{"compound": "PdNi", "space_group": "P-3m1", "method": "PBEsol", "cell length a [Å]": 2.645, "cell parameter along the c axis [Å]": 8.406, "ρ [g/cm3]": 10.77, "mean nearest-neighbour distance [Å]": 2.500}
{"compound": "PbGaCu6", "space_group": "Pmm2", "method": "PBEsol", "cell length a [Å]": 4.212, "b-axis lattice constant [Å]": 5.593, "cell parameter along the c axis [Å]": 4.611, "ρ [g/cm3]": 10.06, "mean nearest-neighbour distance [Å]": 2.555, "shortest center-to-vertex distance in the Ga coordination polyhedron [Å]": 2.586}
{"compound": "Ti3C2Ge MAX phase", "system": "pressure: 1.5 GPa", "lab value": "Ti3C2Ge (P63/mmc) at ambient pressure: a = 3.07, c = 17.76 Å, density = 5.55 g/cm³", "method": "r2SCAN", "cell length a [Å]": 3.082, "cell parameter along the c axis [Å]": 17.77, "ρ [g/cm3]": 5.461, "mean nearest-neighbour distance [Å]": 2.210, "shortest center-to-vertex distance in the Ge coordination polyhedron [Å]": 2.737, "longest center-to-vertex distance in the Ge coordination polyhedron [Å]": 3.082}
{"compound": "NiCo2Fe3", "space_group": "P-3m1", "system": "(0001) plane strained biaxially by +1.5%", "method": "PBEsol", "cell length a [Å]": 4.016, "cell parameter along the c axis [Å]": 4.804, "ρ [g/cm3]": 8.518, "mean nearest-neighbour distance [Å]": 2.400, "shortest center-to-vertex distance in the Ni coordination polyhedron [Å]": 2.402, "longest center-to-vertex distance in the Ni coordination polyhedron [Å]": 2.461}
{"compound": "SnSr2S4", "space_group": "Ama2", "system": "[100] axis strained uniaxially by -1%", "lab value": "SnSr2S4 (Ama2): a = 9.977, b = 10.311, c = 7.243 Å (powder X-ray diffraction, on the paper's own axes); unstrained SnSr2S4 (orthorhombic): density = 3.76 g/cm³ (X-ray density)", "method": "r2SCAN", "cell length a [Å]": 9.948, "b-axis lattice constant [Å]": 10.47, "cell parameter along the c axis [Å]": 7.325, "ρ [g/cm3]": 3.674, "mean nearest-neighbour distance [Å]": 2.546, "shortest center-to-vertex distance in the S coordination polyhedron [Å]": 2.394}
{"compound": "CuCd2GaSe4", "space_group": "Cm", "method": "PBE", "cell length a [Å]": 14.00, "b-axis lattice constant [Å]": 4.185, "cell parameter along the c axis [Å]": 7.248, "ρ [g/cm3]": 5.347, "mean nearest-neighbour distance [Å]": 2.508, "β (conventional cell) [degrees]": 99.63}
{"compound": "MnFeSe2", "space_group": "P-4m2", "method": "rev-vdW-DF2", "cell length a [Å]": 3.541, "cell parameter along the c axis [Å]": 5.775, "ρ [g/cm3]": 6.162, "mean nearest-neighbour distance [Å]": 2.375}
{"compound": "Ti2PBr", "space_group": "P-6m2", "system": "(0001) plane strained biaxially by +2%", "method": "PBE", "cell length a [Å]": 3.415, "cell parameter along the c axis [Å]": 6.969, "ρ [g/cm3]": 4.875, "mean nearest-neighbour distance [Å]": 2.558, "shortest center-to-vertex distance in the P coordination polyhedron [Å]": 2.479, "longest center-to-vertex distance in the P coordination polyhedron [Å]": 2.479}
{"compound": "EuSnN2", "space_group": "P3m1", "method": "PBE", "cell length a [Å]": 3.755, "cell parameter along the c axis [Å]": 6.017, "ρ [g/cm3]": 6.749, "mean nearest-neighbour distance [Å]": 2.172, "shortest center-to-vertex distance in the N coordination polyhedron [Å]": 2.056, "longest center-to-vertex distance in the N coordination polyhedron [Å]": 2.518}
{"compound": "WNbO4", "space_group": "Cmmm", "method": "PBEsol", "cell length a [Å]": 6.982, "b-axis lattice constant [Å]": 7.043, "cell parameter along the c axis [Å]": 2.765, "ρ [g/cm3]": 8.323, "mean nearest-neighbour distance [Å]": 1.991, "shortest center-to-vertex distance in the Nb coordination polyhedron [Å]": 2.026}
{"compound": "NiFe", "space_group": "R-3m", "system": "-0.5% uniaxial strain along [0001]", "lab value": "unstrained NiFe (tetrataenite, P4/mmm): density = 8.28 g/cm³", "method": "PBEsol", "cell length a [Å]": 2.475, "cell parameter along the c axis [Å]": 12.15, "ρ [g/cm3]": 8.855, "mean nearest-neighbour distance [Å]": 2.475, "shortest center-to-vertex distance in the Fe coordination polyhedron [Å]": 2.475, "longest center-to-vertex distance in the Fe coordination polyhedron [Å]": 2.478}
{"compound": "ordered MoS1.5Te0.5", "space_group": "Imm2", "system": "pressure: 4 GPa", "method": "PBE+D3(BJ)", "cell length a [Å]": 3.190, "b-axis lattice constant [Å]": 24.61, "cell parameter along the c axis [Å]": 5.486, "ρ [g/cm3]": 6.412, "mean nearest-neighbour distance [Å]": 2.436, "shortest center-to-vertex distance in the Te coordination polyhedron [Å]": 2.668}
{"compound": "AlGa5As6", "space_group": "P3m1", "system": "[1-100] axis strained uniaxially by -1.6%", "method": "PBE", "cell length a [Å]": 4.032, "cell parameter along the c axis [Å]": 19.99, "ρ [g/cm3]": 4.817, "mean nearest-neighbour distance [Å]": 2.478, "shortest center-to-vertex distance in the Al coordination polyhedron [Å]": 2.471, "longest center-to-vertex distance in the Al coordination polyhedron [Å]": 2.483}
{"compound": "cubic perovskite FeSrO3", "system": "spin-unpolarized", "lab value": "FeSrO3 (perovskite, Pm-3m): a = 3.85 Å, density = 5.488 g/cm³ (from unit-cell volume)", "method": "PBEsol", "cell length a [Å]": 3.752, "ρ [g/cm3]": 6.021, "mean nearest-neighbour distance [Å]": 2.031}
{"compound": "ordered Ta0.25Nb0.75P", "space_group": "C2", "system": "[100] axis strained uniaxially by +1%", "method": "PBEsol", "cell length a [Å]": 4.739, "b-axis lattice constant [Å]": 11.22, "cell parameter along the c axis [Å]": 4.693, "ρ [g/cm3]": 7.767, "mean nearest-neighbour distance [Å]": 2.516, "shortest center-to-vertex distance in the P coordination polyhedron [Å]": 2.515}
{"compound": "Ga2InYO6", "space_group": "Cm", "system": "[100] axis strained uniaxially by +2.4%", "method": "PBE", "cell length a [Å]": 12.69, "b-axis lattice constant [Å]": 3.356, "cell parameter along the c axis [Å]": 6.110, "ρ [g/cm3]": 5.646, "mean nearest-neighbour distance [Å]": 1.977, "shortest center-to-vertex distance in the Ga coordination polyhedron [Å]": 1.861}
{"compound": "TaLaP2Cl2", "space_group": "R-3m", "system": "pressure: 6 GPa", "method": "PBE", "cell length a [Å]": 4.714, "cell parameter along the c axis [Å]": 19.77, "ρ [g/cm3]": 5.927, "mean nearest-neighbour distance [Å]": 2.566}
{"compound": "WMoSe4", "system": "sheet", "method": "LDA", "cell length a [Å]": 3.252, "b-axis lattice constant [Å]": 5.633, "mean nearest-neighbour distance [Å]": 2.508, "out-of-plane distance between the outermost atoms [Å]": 3.330, "shortest center-to-vertex distance in the W coordination polyhedron [Å]": 2.508, "longest center-to-vertex distance in the W coordination polyhedron [Å]": 2.512}
{"compound": "Nb2VN3", "space_group": "Immm", "system": "at 4.5 GPa", "method": "PBEsol", "cell length a [Å]": 3.014, "b-axis lattice constant [Å]": 4.289, "cell parameter along the c axis [Å]": 9.061, "ρ [g/cm3]": 7.903, "mean nearest-neighbour distance [Å]": 2.106, "shortest center-to-vertex distance in the V coordination polyhedron [Å]": 2.065}
{"compound": "Pb6EuF12Br2", "space_group": "P-6", "method": "PBE+U", "cell length a [Å]": 10.51, "cell parameter along the c axis [Å]": 4.065}
{"compound": "delafossite CoPtO2", "system": "pressure: 4.5 GPa", "lab value": "CoPtO2 (delafossite, R-3m) at ambient pressure: a = 2.82, c = 17.8 Å", "method": "PBEsol", "cell length a [Å]": 2.788, "cell parameter along the c axis [Å]": 17.68, "ρ [g/cm3]": 11.97, "mean nearest-neighbour distance [Å]": 1.903, "shortest center-to-vertex distance in the Co coordination polyhedron [Å]": 1.877, "longest center-to-vertex distance in the Co coordination polyhedron [Å]": 1.877}
{"compound": "NiPdSi2", "space_group": "Pmc21", "system": "(100) plane strained biaxially by +1%", "method": "PBEsol", "cell length a [Å]": 3.323, "b-axis lattice constant [Å]": 5.905, "cell parameter along the c axis [Å]": 5.403, "ρ [g/cm3]": 6.931, "mean nearest-neighbour distance [Å]": 2.333, "shortest center-to-vertex distance in the Ni coordination polyhedron [Å]": 2.307}
{"compound": "MnTe", "space_group": "P63/mmc", "lab value": "a = 4.13, c = 6.672 Å (α, NiAs type, 175 K); MnTe (hexagonal, P63/mmc): density = 6.2 g/cm³", "method": "PBEsol", "cell length a [Å]": 3.972, "cell parameter along the c axis [Å]": 6.190, "ρ [g/cm3]": 7.168, "mean nearest-neighbour distance [Å]": 2.767, "shortest center-to-vertex distance in the Mn coordination polyhedron [Å]": 2.767, "longest center-to-vertex distance in the Mn coordination polyhedron [Å]": 3.095}
{"compound": "Co2VTiSi2", "space_group": "P21/m", "system": "(001) plane strained biaxially by -1%", "method": "LDA", "cell length a [Å]": 5.864, "b-axis lattice constant [Å]": 3.547, "cell parameter along the c axis [Å]": 6.780, "ρ [g/cm3]": 6.427, "mean nearest-neighbour distance [Å]": 2.314, "shortest center-to-vertex distance in the Co coordination polyhedron [Å]": 2.217}